Calculations on trirutile-type MgBi2O6 with PBE0-1/3 yield a calculated E_g of 2.4 eV. Measurements on it find a band gap of 1.8 eV (powder, optical band gap).
With MS2, we obtain for SrGeSSe (P4/mmm) a ΔE_f of -1.1 eV per atom.
Calculations on InGa3As2SbP (Pm) with DFT-PBEsol (remark: without LO-TO splitting) yield a highest-frequency Γ mode without LO–TO splitting of 317 cm^-1.
Calculations on LiBiTi2O6 (P4mm) with DFT-r2SCAN (remark: doubtful) yield a m_e* of 1.09 m0.
Calculations on Zr6BSi2 (P-62m) with MACE-MPA-0 (machine-learned potential) (remark: without LO-TO splitting) yield a highest-frequency Γ mode without LO–TO splitting of 274 cm^-1.
With EAM (force field), we obtain for Ti2Ag (I4/mmm) (uniaxial [100] strain of +2%, laterally clamped) a lowest zone-center optical phonon frequency (negative if imaginary) of 106.5 cm^-1.
With LC-ωPBE, we obtain for As2ZrO5 (Cmc21) a calculated min. direct gap of 9.064 eV.
Calculations on NiAs-type scandium monotelluride (-1% isotropic strain within the (11-20) plane) with OFR2 yield a mean atomic volume of 25 Å³/atom.
With DFT-HSE06, we obtain for CaPdAl6 (P4/mmm) (-0.8% biaxial strain in the (001) plane) a mean atomic volume of 19 Å³/atom.
Calculations on ordered HgS0.75Se0.25 (Pmn21) with HISS+SOC yield a mean atomic volume of 26 Å³/atom.
With DFT-r2SCAN, we obtain for AlB2-type tungsten diboride (P6/mmm) a mean atomic volume of 9 Å³/atom. In the lab, it shows a volume of 8.03 Å³/atom (diffraction).
Calculations on Mg3Zr2 (R-3m) (+3% isotropic strain within the (0001) plane) with HISS yield a calculated E_g of 0.0 eV.
Calculations on BaAgGa3 (I4mm) (+1.6% biaxial strain in the (001) plane) with MACE-MPA-0 (machine-learned potential) yield a lowest zone-center optical phonon frequency (negative if imaginary) of 57.43 cm^-1.
With DFT-HSE06, we obtain for HfP2 (P4/nmm) a density of states N(E) averaged over approximately E_F ± 0.2 eV of 0.291 states/eV per atom.
With DFT-PBEsol, we obtain for nickel disulfide (NiS2) (Pnnm) a lowest zone-center optical phonon frequency (negative if imaginary) of 110.8 cm^-1.
Calculations on lutetium(III) selenide (Lu2Se3) (C2/m) with PET-OMAD-S (machine-learned potential) yield a ΔE_f of -1.6 eV per atom.